DFT results

According to DFT-r2SCAN, Y2MnCo2 (Immm) has a calculated density of 6.18 g/cm³, an E_hull (compound itself excluded from the hull) of 57 meV/atom, an energy of cohesion of 4.27 eV atom⁻¹ and a N(E_F) of 0.50 per eV per atom.
At the DFT-r2SCAN level, calcium pyrovanadate (P1̄) shows an E_f of -3.03 eV atom⁻¹. Experiment gives it a formation enthalpy of -3083 kJ/mol (298 K, Kubaschewski's thermochemical tables).
According to DFT-HSE06, ZnAl10O16 (R3m) has an E_f of -3.02 eV atom⁻¹.
According to DFT-HSE06, B₄MoY (Pbam) has a calculated band gap of 0.52 eV. As measured, B4MoY (Pbam) has a band gap of 0.28 eV (resistivity vs temperature).
At the r2SCAN+rVV10 level, In₃S₆Sc (R3) shows a bulk modulus B of 87 GPa.
At the DFT-r2SCAN level, As₂CaO₆ (P4₂/mnm) shows an E_f of -1.55 eV atom⁻¹.
According to rev-vdW-DF2, LiTe₆Zr₃ (P3̄m1) has an average volume per atom of 27.8 Å³/atom.
According to r2SCAN+rVV10, SrIn2P2 (P63/mmc) has an average volume per atom of 26.1 Å³/atom. In experiments on it, the volume is 25.86 Å³/atom (90 K, diffraction).
At the perturbation theory (r2SCAN) level, ordered Ga₀.₈₇₅Al₀.₁₂₅As (F4̄3m) shows an ε_∞ (AMSET input) of 11.1.
At the r2SCAN+rVV10 level, CaCuFS (P4/nmm) shows a bulk modulus B of 86 GPa.
According to DFT-r2SCAN, Ga₃SnSr₂ (Fmmm) has a calculated density of 5.12 g/cm³, an E_hull (compound itself excluded from the hull) of -11 meV/atom, an energy of cohesion of 3.19 eV atom⁻¹ and a N(E_F) of 0.23 per eV per atom.
At the r2SCAN+rVV10 level, copper magnesium tin sulfide (I4̄2m) shows a κ_L along the highest-κ direction at room temperature (r2SCAN, BTE) of 6.66 W/(m K).